Calculations on K<sub>2</sub>SrSiO<sub>4</sub> (I-42m) with DFT-PBEsol yield a cell volume per atom of 16.6 Å3/atom.
Calculations on Rb<sub>2</sub>HfCl<sub>4</sub>Br<sub>2</sub> (I4/mmm) with DFT (LDA) yield a cell volume per atom of 27.4 Å3/atom.
With r2SCAN+D3(BJ), we obtain for ordered W<sub>0.75</sub>Mo<sub>0.25</sub>S<sub>2</sub> (Pmm2) a cell volume per atom of 18.0 Å3/atom.
With DFT-PBEsol, we obtain for Li<sub>5</sub>H<sub>4</sub>F (R-3m) a cell volume per atom of 8.0 Å3/atom.
Calculations on NbRhIr<sub>2</sub> (P4/mmm) with PET-OMAD-S (machine-learned potential) yield a cell volume per atom of 14.5 Å3/atom.
Calculations on Mn3FeAl4 (P4/mmm) with DFT-PBEsol yield a cell volume per atom of 12.2 Å3/atom.
Calculations on TaGa<sub>2</sub>Al<sub>3</sub> (P-4m2) with SevenNet-0 (machine-learned potential) yield a cell volume per atom of 17.0 Å3/atom.
With DFT-PBEsol, we obtain for ScHfMo4 (F-43m) (at 10 GPa) a cell volume per atom of 16.7 Å3/atom.
Calculations on 1T-tantalum disulfide with optB88-vdW yield a cell volume per atom of 19.7 Å3/atom. Experiment gives TaS2 (Fmm2) a volume of 35.06 Å³/atom (diffraction).
Calculations on zinc-blende GaAs (F-43m) with AFQMC yield a cell volume per atom of 22.6 Å3/atom. Experimentally, it has a volume of 22.59 Å³/atom (diffraction).
With DFT-PBEsol, we obtain for Sc<sub>2</sub>InSe (R-3m) a cell volume per atom of 21.7 Å3/atom.
Calculations on NbVW (P-3m1) with PET-MAD-S 1.6 (machine-learned potential) yield a cell volume per atom of 16.0 Å3/atom.
With DFT (LDA), we obtain for 2H-WTe2 (P63/mmc) (+1.6% uniaxial strain along [0001]) a cell volume per atom of 24.5 Å3/atom.
Calculations on AlB<sub>3</sub>N<sub>4</sub> (P-43m) with DFT-r2SCAN yield a cell volume per atom of 7.0 Å3/atom.
Calculations on cristobalite-type boron arsenate (I-4) (+2.4% (110) biaxial strain) with PBEsol+D3(BJ) yield a cell volume per atom of 11.6 Å3/atom. As measured, unstrained BAsO4 (I-4) has a volume of 11.26 Å³/atom (diffraction).
Calculations on La<sub>4</sub>SnSe<sub>3</sub> (I4/mmm) (-0.8% [100] uniaxial strain) with DFT-PBEsol yield a cell volume per atom of 28.9 Å3/atom.